AlIn₄P₂Sb₃ [Cm, no. 8], +1% equibiaxial strain in (001), other strain components zero by r2SCAN -> average nearest-neighbor distance 2.599 Å, shortest Al–neighbor distance in the first coordination shell 2.384 Å, longest center-to-vertex distance in the Al coordination polyhedron 2.700 Å
AuSn2 [Pnnm], +1.5% biaxial strain in the (010) plane by r2SCAN -> unit-cell edge length a 5.525 Å, b lattice parameter 6.868 Å, lattice constant c 4.065 Å, density 9.352 g/cm^3, average nearest-neighbor distance 2.741 Å, shortest Au–neighbor distance in the first coordination shell 2.741 Å [lab value: unstrained AuSn2 (ε, orthorhombic, Pbca): density = 10.07 g/cm³]
CsNaCdTe2 [I-4m2] by BLYP -> formation enthalpy -1.02 eV/atom
Au₃NbTe₄ [P4̄3m, no. 215] by PET-MAD-S 1.6 (machine-learned potential) (remark: without LO-TO splitting) -> top zone-centre optical mode 220 cm-1
HfS₂Se₂Ti [C2/m, no. 12] by HISS -> computed Eg^dir 0.996 eV
ordered Ge₂.₅Si₀.₅N₄ [F4̄3m, no. 216], (111)-plane biaxial strain: +1.5% by HSE12s -> computed Eg^dir 3.191 eV
La₂ScY [P4/mmm, no. 123] by PET-OMAD-S (machine-learned potential) (remark: doubtful: it relaxed to a cell whose proportions differ from the given one's by over 8%) -> K0 33 GPa
B₂CrV₃ [Fmm2, no. 42] by r2SCAN -> density of states N(E) averaged over approximately EF ± 0.4 eV 0.617 states/eV per atom, highest zone-center phonon frequency of the computed cell 659.2 cm-1
S₄SnSr₂ [P2₁/m, no. 11] by rev-vdW-DF2 -> harmonic average of the effective mass of holes over crystal directions 0.649 m0
Al₂CaMgPd₂ [P3̄m1, no. 164] by PBEsol -> density of states N(E) averaged over approximately EF ± 0.2 eV 0.414 states/eV per atom, G_VRH 33.80 GPa, VRH Young's modulus 86.42 GPa, elastic stiffness constant C11 160.3 GPa, elastic stiffness constant C12 62.63 GPa, elastic stiffness constant C13 43.80 GPa
zinc-blende boron phosphide [F4̄3m, no. 216], +1% strain applied along the [110] axis by r2SCAN -> static relative permittivity 8.8 [lab value: unstrained BP (zincblende, F-43m): static permittivity = 11 (300 K)]
Al₂O₅Zr [Cmcm, no. 63] by r2SCAN -> average electronic part of the relative permittivity 3.441, orientationally averaged refractive index in the long-wavelength limit 1.855
CuMo₂Rh [I4/mmm, no. 139], cell parameters taken from Mo₂IrRh by LDA (VWN) -> density of states N(E) averaged over approximately EF ± 0.2 eV 1.328 states/eV per atom, Fermi velocity averaged over the Fermi surface 2.830 10⁵ m/s
CsHfLi₂RbSe₄ [P2, no. 3] by PBEsol -> V/N 29.9 Å3/atom
Ga₆SSe₅ [P3m1, no. 156], +0.8% strain applied along the [11̄00] axis by HSE06+D3(BJ) -> computed Eg^dir 1.769 eV, total energy per atom referenced to zero strain 0.458 meV per atom, uniaxial stress (+ tensile, − compressive) 0.787 GPa
CdHg₂S₄Zn [Cm, no. 8], -1.5% strain applied along the [100] axis by PBEsol -> softest optical mode frequency at q = 0 (negative if unstable) 22.15 cm-1
ordered Al₀.₂₅In₀.₇₅S₂ [Cm, no. 8] by r2SCAN+D3(BJ) -> V/N 21.8 Å3/atom
NaAg3TiS4 [P-43m] by LDA -> harmonic average of the effective mass of holes over crystal directions 0.685 m0
ZnV₂O₆ (zinc metavanadate) [Amm2, no. 38] by r2SCAN -> static relative permittivity 13.4 [lab value: ZnV2O6 (C2/m): static permittivity = 14.6 (polycrystal, microwave dielectric measurement)]
BaPdSi₂Sn [I4mm, no. 107] by r2SCAN -> c-axis resistivity–mean free path product 25.16 10⁻¹⁶ Ω m²
GaInN₄Y₂ [R3m, no. 160], +1.2% strain applied along the [112̄0] axis by r2SCAN+D3(BJ) -> computed band gap 1.07 eV
HgCdS2 [Cm] by HSE06 -> softest optical mode frequency at q = 0 (negative if unstable) 27.88 cm-1
ordered In₀.₂Al₀.₈N [I4̄m2, no. 119] by MACE-MPA-0 (machine-learned potential) -> formation enthalpy -1.13 eV/atom
LaOPZn [R3̄m, no. 166] by r2SCAN+D3(BJ) -> softest optical mode frequency at q = 0 (negative if unstable) 73.38 cm-1, average electronic part of the relative permittivity 7.860, orientationally averaged refractive index in the long-wavelength limit 2.804